Simulation summary

[rev-vdW-DF2] cubic cobalt diselenide (Pa-3, cubic): spin moment per Co atom = 0.09 Bohr magnetons
[vdW-DF3-opt2] spinel tricobalt tetraoxide: spin moment per Co atom = 2.08 Bohr magnetons; vs lab value: ordered moment = 3.02 μB (normal spinel, for Co)
[AM05] hcp cobalt: spin moment per Co atom = 1.64 Bohr magnetons; vs lab value: ordered moment = 1.71 μB (powder, for Co)
[revPBE] CoPS3 (C2/m) (remark: it relaxed far from the starting structure): spin moment per Co atom = 0.90 Bohr magnetons; vs lab value: ordered moment = 3.36 μB (for Co, at 4 K, by neutron diffraction, on a single crystal)
[revPBE] cobalt tantalate (CoTa2O6) (P4_2/mnm, tetragonal): spin moment per Co atom = 2.51 Bohr magnetons
[MS2] LaCoGe3 (I4mm, tetragonal): spin moment per Co atom = 0.00 Bohr magnetons
[r2SCAN] Heusler Co2FeGe (Fm-3m, cubic): spin moment per Co atom = 1.54 Bohr magnetons, spin moment per Fe atom = 3.12 Bohr magnetons; vs lab value: ordered moment = 2.56 μB (for Fe, 5 K, powder neutron diffraction)
[vdW-DF-cx] orthorhombic dicobalt silicide: spin moment per Co atom = 0.31 Bohr magnetons
[r2SCANh] Na7Co2O6 (C2/c): spin moment per Co atom = 2.56 Bohr magnetons, spin moment per O atom = 0.25 Bohr magnetons
[vdW-DF-cx] Co3Al2Si3O12 garnet: spin moment per Co atom = 2.54 Bohr magnetons
[PBE+D3] cobalt monoboride (CoB) (Pnma, orthorhombic): spin moment per Co atom = 0.00 Bohr magnetons
[PBE0] LuCo3B2 (P6/mmm, hexagonal): spin moment per Co atom = 1.36 Bohr magnetons
[revPBE] Co4Nb2O9 (P-3c1): spin moment per Co atom = 2.45 Bohr magnetons; vs lab value: ordered moment = 2.52 μB (for Co, the larger of two Co sites' moments, at 5 K, by neutron diffraction, on a powder)
[optB88-vdW] inverse spinel cobalt gallate (Imma, orthorhombic): spin moment per Co atom = 2.45 Bohr magnetons
[vdW-DF-cx] spinel cobalt chromite (Fd-3m, cubic): spin moment per Co atom = 2.19 Bohr magnetons, spin moment per Cr atom = 2.28 Bohr magnetons
[BEEF-vdW] Heusler Co2TiSn (Fm-3m, cubic): spin moment per Co atom = 1.11 Bohr magnetons, spin moment per Ti atom = 0.09 Bohr magnetons; vs lab value: ordered moment = 1.03 μB (for Co, Moment per Co)